DFT results

LiBiO2 [Fdd2] by HSE => theoretical minimum direct band gap 2.23 eV
Li2NbH7 [Amm2] by r²SCAN => V/N 9.2 Å3/atom
low-pressure magnesium boron nitride by r2SCANh => theoretical E_gap 2.51 eV
LaIrAs2 [Pnma] by r²SCAN => V/N 21.5 Å3/atom
LiMgRhCl6 [P2/m] by r²SCAN => magnetic moment per atom 0.00 μ_B/atom
CsCd3ScTe5 [R3m] by r²SCAN => calculated density 5.33 g/cm³, E_hull (compound itself excluded from the hull) 32 meV/atom, cohesive energy 2.84 eV/atom
CaYFe2Ni2Ge2Si2 [P-4m2] by r²SCAN => compression modulus 106 GPa
YGeTe [P4/nmm] by r²SCAN => magnetic moment per atom 0.00 μ_B/atom
Pd3Tl2Se2 [R-3m] by r²SCAN => calculated density 9.88 g/cm³, E_hull (compound itself excluded from the hull) -18 meV/atom, cohesive energy 3.47 eV/atom, Fermi-level density of states 0.50 per eV per atom
cubic K2LiAlF6 [Fm-3m] by r2SCAN+rVV10 => E_f -3.54 eV/atom
Rb2CuRhCl6 [Fm-3m] by r²SCAN => electronic dielectric permittivity εel (r2SCAN meta-GGA) 8.09
Sb2SiO5 [Cmc21] by r2SCAN+D4 => calculated density 5.42 g/cm³, E_hull (compound itself excluded from the hull) 49 meV/atom
Mg7Bi5 [R-3m] by r2SCAN+rVV10 => magnetic moment per atom 0.00 μ_B/atom
bilayer Ruddlesden-Popper Sr3Mo2O7 by r²SCAN => V/N 13.6 Å3/atom
Cs4SrCl6 [R-3c] by r2SCAN+rVV10 => theoretical minimum direct band gap 5.60 eV
KHBOF3 [P21] by r2SCAN+rVV10 => theoretical E_gap 7.29 eV
NbI2Br2 [C2/m] by r2SCAN+rVV10 => calculated density 5.17 g/cm³, E_hull (compound itself excluded from the hull) 56 meV/atom, cohesive energy 3.31 eV/atom
NaBaPdH3 [P6_3/mmc] by r2SCANh => theoretical minimum direct band gap 2.83 eV, calculated density 4.67 g/cm³, E_hull (compound itself excluded from the hull) -9 meV/atom
AcRuP [P6_3/mmc] by r2SCAN+rVV10 => E_f -0.95 eV/atom
MgMn2P2 [I4/mmm] by r²SCAN => E_f -0.52 eV/atom
Li14N5 [C2] by r²SCAN => V/N 11.5 Å3/atom
CaPbTeO6 [P4_2nm] by r²SCAN => theoretical minimum direct band gap 0.67 eV
Li5Cu3S4 [Pm] by r2SCANh => V/N 13.8 Å3/atom
Tl2Hf3Se4Br6 [P-3] by r2SCAN+rVV10 => E_f -1.42 eV/atom
Mn2Th4P3N4 [I4/mmm] by r²SCAN => V/N 18.9 Å3/atom
ZrNb2B6 [P6/mmm] by r²SCAN => magnetic moment per atom 0.00 μ_B/atom
potassium azide [Pnnm] by PBE0 => magnetic moment per atom 0.00 μ_B/atom
pyrite-type SiAs2 [Pa-3] by r2SCAN+rVV10 => E_f 0.00 eV/atom; vs expt.: SiAs2 (Pbam): formation enthalpy -11.1 kJ/mol (298 K, direct synthesis drop calorimetry)
Ba2CuNbO6 [I4/mmm], nonmagnetic calculation by r²SCAN => E_f -2.51 eV/atom
Li2CoCrS4 [C2/m] by r²SCAN => E_f -1.07 eV/atom
RhPo6Cl3 [R-3c] by r2SCAN+rVV10 => calculated density 7.75 g/cm³, E_hull (compound itself excluded from the hull) -4 meV/atom, cohesive energy 2.92 eV/atom
EuMoN2 [P63/mmc] by GGA-PBE => compression modulus 213 GPa